{"compound": "InGaAl6N8", "space_group": "Pm", "method": "HSE06@PBE", "computed smallest direct gap [eV]": 3.752}
{"compound": "orthorhombic SrPbHfTiO6", "space_group": "#25", "method": "B3LYP", "computed smallest direct gap [eV]": 4.782}
{"compound": "monoclinic InGa2AlO6", "space_group": "#8", "system": "(001) in-plane biaxial strain of +1%", "method": "mBJ", "computed smallest direct gap [eV]": 4.483}
{"compound": "tetragonal In2Ga3As5", "space_group": "#119", "method": "PBE0", "computed smallest direct gap [eV]": 1.428, "expt.": "Ga0.6In0.4As (alloy, F-43m): band gap = 0.9 eV (polycrystal, direct, n-type, extrapolated to 0 K, optical absorption)"}
{"compound": "Ag2Al2SeS3", "space_group": "C2", "system": "-1.5% biaxial strain in the (001) plane", "method": "HSE06@PBE", "computed smallest direct gap [eV]": 2.922}
{"compound": "hexagonal CdS (cadmium(II) sulfide)", "space_group": "#186", "system": "+1.2% [11-20]/[1-100] shear strain", "method": "PBE", "computed smallest direct gap [eV]": 1.032, "expt.": "unstrained CdS (sphalerite, F-43m): band gap = 2.42 eV (298 K)"}
{"compound": "WMo3S8", "space_group": "P-6m2", "system": "-2% biaxial strain in the (0001) plane", "method": "r²SCAN+rVV10", "computed smallest direct gap [eV]": 1.962}
{"compound": "hexagonal CsCdBr3 (caesium cadmium bromide)", "space_group": "#194", "system": "uniaxially strained by -1% along [11-20]", "method": "HSE06@PBE", "computed smallest direct gap [eV]": 3.946, "expt.": "unstrained CsCdBr3 (P63/mmc): optical gap = 4.1 eV (experimental value quoted from earlier work)"}
{"compound": "orthorhombic SnHfO4", "space_group": "#65", "system": "lattice fixed to that of SnGeO4", "method": "RPBE", "computed smallest direct gap [eV]": 2.566}
{"compound": "rhombohedral BaMgC2O6", "space_group": "#166", "system": "(10-10) in-plane biaxial strain of +1.5%", "method": "r2SCAN", "computed smallest direct gap [eV]": 4.740}
{"compound": "cubic Sr4GeBr4", "space_group": "#215", "system": "lattice fixed to that of Ca4GeBr4", "method": "PBEsol", "computed smallest direct gap [eV]": 0.224}
{"compound": "trigonal YLuO3", "space_group": "#156", "system": "lattice fixed to that of LaLuO3", "method": "PBEsol", "computed smallest direct gap [eV]": 3.771}
{"compound": "cubic Ca2AuN", "space_group": "#225", "system": "under 2.5 GPa pressure", "method": "r2SCAN", "computed smallest direct gap [eV]": 0.924}
{"compound": "monoclinic AuTeI", "space_group": "#14", "system": "(010) in-plane biaxial strain of -3%", "method": "revPBE+D3(BJ)", "computed smallest direct gap [eV]": 0.703, "expt.": "unstrained AuTeI (P21/c): optical gap = 0.9 eV (approximate value, spectral reflectance)"}
{"compound": "GaSb (gallium(III) antimonide)", "method": "LDA", "remark": "doubtful: the gap is so narrow that the bands may be crossed or inverted", "computed smallest direct gap [eV]": 0.047, "expt.": "band gap = 0.7 eV (cubic, 300 K)"}
{"compound": "cubic SrTiO3", "space_group": "Pm-3m", "system": "-3% biaxial strain in the (111) plane", "method": "GLLB-SC", "computed smallest direct gap [eV]": 4.115, "expt.": "unstrained SrTiO3 (perovskite, Pm-3m): smallest direct gap = 3.75 eV (ellipsometry)"}
{"compound": "Cd2AsI", "space_group": "R3m", "method": "r²SCAN+D3(BJ)", "computed smallest direct gap [eV]": 0.163}
{"compound": "trigonal Zn2SSe", "space_group": "#156", "method": "HSE06", "computed smallest direct gap [eV]": 2.542}
{"compound": "monoclinic lithium sulphate", "method": "PBE", "computed smallest direct gap [eV]": 6.112}
{"compound": "ferroelectric orthorhombic hafnium dioxide", "method": "SCAN", "computed smallest direct gap [eV]": 5.096, "expt.": "HfO2 (phase not stated): smallest direct gap = 5.9 eV"}
{"compound": "Ge4NBr4Cl", "system": "2D form", "method": "LDA", "computed smallest direct gap [eV]": 2.181}
{"compound": "Tl3AsO3", "space_group": "R3m", "method": "r2SCAN", "computed smallest direct gap [eV]": 2.237}
{"compound": "cubic SrCaHf2O6", "space_group": "#225", "method": "HSE06@PBE", "computed smallest direct gap [eV]": 5.585}
{"compound": "tetragonal YSc2InN4", "space_group": "#119", "system": "(001) in-plane biaxial strain of +1.5%", "method": "HSEsol", "computed smallest direct gap [eV]": 1.788}
{"compound": "orthorhombic GeSi2O6", "space_group": "#21", "system": "(100) in-plane biaxial strain of +3.6%, no out-of-plane cell relaxation", "method": "PBE0@PBE", "computed smallest direct gap [eV]": 6.777}
{"compound": "tetragonal ScYAl2O6", "space_group": "#121", "system": "under 5 GPa pressure", "method": "LDA", "computed smallest direct gap [eV]": 2.975}
{"compound": "rhombohedral Mg2AsBr", "space_group": "#166", "method": "HSE06@PBE", "computed smallest direct gap [eV]": 1.553}
{"compound": "LiF", "space_group": "Fm-3m", "system": "+0.5% uniaxial strain along [001]", "method": "HSE06@PBE", "computed smallest direct gap [eV]": 11.01, "expt.": "unstrained LiF (Fm-3m): band gap = 13.7 eV (single crystal, optical absorption)"}
{"compound": "monoclinic Si5GeN8", "space_group": "#6", "system": "(001) in-plane biaxial strain of +1.5%, no out-of-plane cell relaxation", "method": "HSE06@PBE", "computed smallest direct gap [eV]": 5.346}
{"compound": "ScInN2", "space_group": "R-3m", "system": "+1.5% uniaxial strain along [0001], other dimensions held", "method": "PBEsol", "computed smallest direct gap [eV]": 2.085}
{"compound": "cubic Na3CaYSe4", "space_group": "#215", "method": "HSE06@PBE", "computed smallest direct gap [eV]": 3.657}
{"compound": "orthorhombic Pb3ZrSn2O9", "space_group": "#25", "system": "(001) in-plane biaxial strain of +0.5%", "method": "HSE06@PBE", "computed smallest direct gap [eV]": 3.328}